HSE06 hybrid DFT predicts that MgO [Fm-3m] (+1.6% uniaxial strain along [110]) has a calculated band gap E_g of 6.35 eV. As measured, unstrained MgO (Fm-3m) has a band gap of 7.8 eV.